DFT results

rock-salt HfN (space group Fm3̄m)
functional: r2SCAN meta-GGA
remark: doubtful: two programs disagree under PBEsol
volume: 11.5 Å³/atom
measured: volume 11.53 Å³/atom (diffraction)